Simulation summary

| Compound | Symmetry | Theory | Result | experiment |
|---|---|---|---|---|
| MgSe<sub>4</sub>Tm<sub>2</sub> spinel | - | HSEsol | ΔH<sub>f</sub> -1.9 eV atom⁻¹ | - |
| BrClPd | C2/m, #12 | r2SCAN+rVV10 | total magnetic moment per atom 0.0 μB/atom | - |
| LiNi3O4 | Cmmm | hybrid DFT (HSE06) | computed E<sub>g</sub> (direct) 2.13 eV; density 5.86 g/cm³ | - |
| GdRhIn | P-62m | DFT (PBE) | largest atomic magnetic moment 6.97 μ_B; volume magnetization μ<sub>0M</sub> 0.00 T; unsigned degree of spin polarisation at E<sub>F</sub> 0.0 %; energy advantage of parallel spin alignment over the best alternative arrangement -4 meV per magnetic atom | - |
| AgCsF<sub>3</sub> | I4/mcm, #140 | DFT (r2SCAN) | density 5.53 g/cm³; energy above the convex hull of competing phases -40 meV per atom; cohesive energy 3.32 eV atom⁻¹ | - |
| CdSnTe<sub>4</sub>Tl<sub>2</sub> | I-42m, #121 | DFT (PBEsol) | atomic volume 31 A^3/atom | volume = 32.02 Å³/atom (175 K, diffraction) |
| CLiNaO<sub>3</sub> | P-6, #174 | hybrid DFT (HSE06) | computed band gap E<sub>g</sub> 6.6 eV | - |
| Al<sub>2</sub>F<sub>9</sub>Tl<sub>3</sub> | P-3m1, #164 | hybrid DFT (HSE06) | computed band gap E<sub>g</sub> 4.8 eV | - |
| F<sub>3</sub>TlV | P6<sub>3</sub>/mmc, #194 | r2SCAN linear response | Curie-Weiss temperature from linear response -433 K | - |
| AsK<sub>2</sub>Rb | Fm-3m, #225 | DFT (r2SCAN) | ΔH<sub>f</sub> -0.4 eV atom⁻¹ | - |
| BBa<sub>3</sub>N<sub>3</sub> | P4/mmm, #123 | DFT (r2SCAN) | density 5.22 g/cm³; cohesive energy 4.81 eV atom⁻¹ | - |
| AlB2-type B<sub>2</sub>Cr | - | DFT (r2SCAN) | total magnetic moment per atom 0.0 μB/atom | - |
| Fe<sub>2</sub>GeS<sub>4</sub> | Pmn2<sub>1</sub>, #31 | DFT (r2SCAN) | computed E<sub>g</sub> (direct) 0.61 eV | Fe2GeS4 (Pnma): band gap = 1.36 eV (direct) |
| Ba<sub>2</sub>CuF<sub>2</sub>O<sub>2</sub> | I4/mmm, #139 | DFT (r2SCAN) | rigidity modulus 38 GPa; Young modulus 100 GPa | - |
| Ga4(BO3)3F3 | P2 | DFT (r2SCAN) | total magnetic moment per atom 0.0 μB/atom | - |
| Rb5Au3O2 | Pbam | DFT (PBE) | total magnetic moment per atom 0.0 μB/atom | - |
| CrFe<sub>3</sub>O<sub>6</sub> | Cm, #8 | DFT (r2SCAN) | ΔH<sub>f</sub> -1.8 eV atom⁻¹ | - |
| Be<sub>3</sub>CsI<sub>5</sub>Se | P2<sub>1</sub>, #4 | r2SCAN+rVV10 | density 4.50 g/cm³; energy above the convex hull of competing phases 41 meV per atom; cohesive energy 3.16 eV atom⁻¹ | - |
| AlF<sub>7</sub>ScTl | P2<sub>1</sub>, #4 | hybrid DFT (HSE06) | computed E<sub>g</sub> (direct) 5.74 eV | - |
| CO<sub>3</sub>Sr | P2<sub>1</sub>/m, #11 | hybrid DFT (HSE06) | total magnetic moment per atom 0.0 μB/atom | - |
| CdTe | P4/nmm | DFT (PBE) | density 5.56 g/cm³; energy above the convex hull of competing phases 125 meV per atom; cohesive energy 1.92 eV atom⁻¹ | CdTe (F-43m): density = 5.854 g/cm³ (given as specific gravity); CdTe (β, F-43m): cohesive energy = 2.08 eV per atom (298 K) |
| B2 TiOs | Pm-3m | DFT (r2SCAN) | computed band gap E<sub>g</sub> 0.0 eV | band gap = 0 eV (B2, a metal, no gap) |
| Mo(OH)3·H2O | P1 | r2SCAN+U+rVV10 | computed E<sub>g</sub> (direct) 4.01 eV | - |
| AlMg<sub>3</sub>Yb<sub>4</sub> | Im-3m, #229 | DFT (r2SCAN) | atomic volume 27 A^3/atom | - |